Computed values

1. Ca2ZnWO6(010) surface (P21/c, #14): r²SCAN surface energy per unit area 1.00 J m⁻²
2. NiBe8Ge3Si4P16 (I-4): r²SCAN (remark: the magnetic order is undecided) net magnetic moment μ 0.00 μ_B/atom
3. WGe2(11-21) surface (P6222, #180): r²SCAN work function φ 4.48 eV
4. Li2Ni3Zn4 (P-3m1, #164): r²SCAN net magnetic moment μ 0.00 μ_B/atom
5. CaAg5In (Pnma), (111) surface: r²SCAN surface energy per unit area 0.85 J m⁻²
6. α-SrSiO3 (C2/c, #15): r²SCAN (remark: without LO-TO splitting) highest Γ-point phonon frequency 1148 1/cm
7. KSbTe2(10-14) surface (R-3m, #166): r²SCAN+rVV10 ionization potential 4.53 eV
8. Mn2Pd3Sn (C2/m, #12): r²SCAN (remark: the magnetic order is undecided) largest site-resolved magnetic moment 4.19 μB, net magnetization 0.00 T, absolute DOS spin polarization at E_F 0.00 %, energy change from FM to the most stable non-FM ordering -25 meV per magnetic atom
9. stannite CuZn2GaSe4(102) surface (I-42m, #121): the study of adsorption in HSE06+D4 (starting from r²SCAN's structures) (remark: at this coverage) H adsorption energy (HSE06+D4) 0.69 eV
10. yellow-phase RbSnI3 (Pnma, #62): r²SCAN+rVV10 atomic volume 41.2 Å³/atom; vs observed: volume = 41.84 Å³/atom (diffraction)
11. Ca5Au4(100) surface (P21/c, #14): r²SCAN work function φ 3.22 eV
12. thortveitite-type In2Si2O7: r²SCAN ionisation energy of a hydrogen-like donor 94.6 meV, donor Bohr radius 9.0 Å, total (electronic + ionic) dielectric constant ε_0 for screening of a point charge 8.6
13. La2Pt4Al3 (Cmce, #64): r²SCAN net magnetic moment μ 0.00 μ_B/atom
14. Hf7As4 (C2/m), interstitial H: r²SCAN E_bind (single H interstitial) 0.63 eV, effective volume of one added hydrogen atom 2.0 Å3, change in total magnetic moment of the cell on adding one H atom -1.06 μB
15. K2SnTe3 (P-1, #2): HSE06 calculated smallest direct band-gap energy E_g,dir 1.12 eV, calculated band gap with SOC 1.03 eV
16. GdBiSe3 (Pnma): r²SCAN (remark: the magnetic order is undecided) net magnetic moment μ 0.00 μ_B/atom
17. galena (PbS): r²SCAN+rVV10 theoretical density 7.58 g/cm³, atomisation energy per atom 3.76 eV atom⁻¹; vs observed: density = 7.61 g/cm³ (298 K), cohesive energy = 570 kJ/mol (heats of formation)
18. La5Cu4As4O4Cl2 (I4/mmm, #139): r²SCAN bulk modulus B_0 84 GPa
19. Nb4FeP(001) surface (I422, #97): r²SCAN surface energy per unit area 2.48 J m⁻²
20. Sr6NbO8(100) surface (Fm-3m, #225): r²SCAN (remark: may be polar) surface energy per unit area 0.53 J m⁻²
21. Cs5Ga3Se7 (C2/m, #12): r²SCAN+rVV10 total (electronic + ionic) dielectric constant ε_0 for screening of a point charge 8.1
22. RbCu2VS4 (Ama2, #40): r²SCAN, averaged at 300 K, over all directions average hole effective mass 1.88 m₀
23. LaGaOS2(010) surface (Pbcm, #57): r²SCAN surface energy per unit area 0.74 J m⁻²
24. CaPbO2 (Pmmn): HSE06 calculated VBM–CBM gap 1.51 eV